First-principles data

Compound, Symmetry, Case, Functional, Remark, Result, experimental value
Hg2BeSTe2, "I-4m2, No. 119", -, optPBE-vdW, -, bulk modulus K 44 GPa, -
ZnCuAl4O8, "F-43m, No. 216", pressure: 2 GPa, DFT-r2SCAN, -, V/N 9.3 Å3/atom, -
La2CuP2O, "C2/m, No. 12", "(001) biaxial strain, ε = -1%", MACE-MPA-0 (machine-learned potential), -, strain energy 2.234 meV/atom; mean biaxial stress (tension positive) -1.808 GPa, -
Ta2Mn3Co, "R-3m, No. 166", -, SevenNet-0 (machine-learned potential), -, GH 36.91 GPa; E_Hill 104.0 GPa; c11 264.1 GPa; c12 182.2 GPa; c13 148.3 GPa; c33 238.3 GPa, -
Sn5C4O, Immm, -, DFT-r2SCAN, -, bulk modulus K 147 GPa, -
Cu2ZnGeTe4, I-42m, +3.38% shear strain between [001] and [100], PET-OMAD-S (machine-learned potential), -, strain energy 2.971 meV/atom; shear stress component 1.041 GPa, -
LiTi2C, "R-3m, No. 166", -, PBEsol+DMFT, -, largest long-lived d-shell local moment in the paramagnetic state 0.146 μ_B; maximum instantaneous local moment of a d shell 1.577 μ_B; quasiparticle mass renormalization 1.139, -
L12 TiPt3, Pm-3m, -, DFT-r2SCAN, -, cell length a 3.925 Å; ρ_calc 17.39 g/cm³; avg. NN distance rNN 2.775 Å; shortest Pt nearest-neighbour distance 2.775 Å; distance from Pt to its farthest first-shell neighbor 2.775 Å, a = 3.916 Å (experimental value quoted from earlier literature)
V2SnO6, "C2/c, No. 15", -, DFT-PBEsol, -, reciprocal of the direction-averaged inverse hole effective mass 0.320 m_0, -
Ge3Sc2Se3Te3, "R3m, No. 160", "(0001) biaxial strain, ε = +3.6%", rev-vdW-DF2, -, DOS within ~0.4 eV of EF 0.304 states/eV per atom; strain energy 17.60 meV/atom; mean biaxial stress (tension positive) 2.846 GPa, -
VAg8, "I4/mmm, No. 139", constrained to the VPt8 lattice, DFT-r2SCAN, -, DOS within ~0.2 eV of EF 0.499 states/eV per atom; spin polarization near EF 37.12 %; largest on-site spin moment 2.670 μ_B, -
Na2MnTeO6, "R3, No. 146", ferromagnetic order, DFT-PBEsol, -, reciprocal of the direction-averaged inverse hole effective mass 5.653 m_0; largest on-site spin moment 2.671 μ_B, -
NbNi2Si2, "I4/mmm, No. 139", -, DFT-r2SCAN, -, cell length a 3.587 Å; lattice constant c 9.917 Å; ρ_calc 6.934 g/cm³; avg. NN distance rNN 2.342 Å, -
GeH2Br2, C2/m, on the lattice of GeH2Cl2, DFT-HSE06, doubtful, reciprocal of the direction-averaged inverse hole effective mass 1.432 m_0, -
LiAs3O8, "C2/m, No. 12", "(001) biaxial strain, ε = -1.5%", DD-r²SCANH, -, computed Eg (direct) 4.694 eV, -
V2Ru, "I4/mmm, No. 139", -, DFT (LDA), -, c13 169.8 GPa; c33 479.7 GPa; c44 109.1 GPa; Poisson's ratio (Hill) 0.312; longitudinal acoustic velocity (polycrystalline average) 6.998 km/s; isotropic aggregate VS 3.658 km/s, -
K2MnCl4Br2, "I4/mmm, No. 139", uniaxial strain ∥ [001]: -1.2%, DFT-HSE06, -, largest on-site spin moment 3.127 μ_B, -
Ca2ZrSnPN3, "Pm, No. 6", -, DFT-r2SCAN, -, DOS within ~0.2 eV of EF 0.027 states/eV per atom, -
In4NAs2Sb, "R3m, No. 160", uniaxial strain ∥ [0001]: -3%, DFT-r2SCAN, -, avg. transverse strain εT 0.939 %, -
AgCuHgPbS4, "I-4, No. 82", -, DFT-r2SCAN, -, formation enthalpy -0.25 eV/atom, -
FeCo7, P-6m2, -, DFT-r2SCAN, -, V/N 10.8 Å3/atom, -
Al4NP2As, "Pmm2, No. 25", -, AM05, doubtful, electron effective mass m* 0.21 m_0, -
CoAuInSb, Pm, Pm order with 50% unlike pairs, DFT-PBEsol, -, DOS within ~0.4 eV of EF 0.605 states/eV per atom; ΔE relative to the Pmn21 configuration -4.522 meV/atom, -
Pb4CaTe5, R-3m, -, DFT-PBEsol, -, reciprocal of the direction-averaged inverse hole effective mass 0.137 m_0, -
BaKNiF6, "P312, No. 149", -, DFT-HSE06, -, largest on-site spin moment 1.115 μ_B, -
CClN, "I4mm, No. 107", -, HSE06+D3(BJ), doubtful: it includes the strain energy of another functional's geometry, formation enthalpy 0.34 eV/atom, -
LaCuS2, "P6_3/mmc, No. 194", -, DFT-PBEsol, -, E_onset (α = 10 μm⁻¹) 2.632 eV; spectral reflectance at 589 nm 23.41 %; refractive index at a wavelength of 589 nm 2.874; extinction coefficient at 589 nm 0.010; refractive index at a wavelength of 193 nm 1.857; extinction coefficient at 193 nm 1.921, -
MoSeTe, -, isolated sheet, WC, doubtful, ionization potential 4.81 eV, -
InB3As4, "Cm, No. 8", -, MS1, -, DOS within ~0.2 eV of EF 0.194 states/eV per atom, -
PtPdNi6Si4, "Pm, No. 6", -, DFT-r2SCAN, -, cell length a 5.353 Å; b-axis lattice constant 3.717 Å; lattice constant c 7.084 Å; ρ_calc 9.026 g/cm³; avg. NN distance rNN 2.286 Å; lattice angle β of the conventional cell 90.48 °, -
CoIn6, "P4/mmm, No. 123", uniaxial strain ∥ [100]: -2%, HISS, -, "DOS within ~0.2 eV of EF 0.453 states/eV per atom; strain energy 1.755 meV/atom; uniaxial stress (+ tensile, − compressive) -0.909 GPa", -
GaBNSb, P3m1, -, rev-vdW-DF2, -, V/N 15.6 Å3/atom, -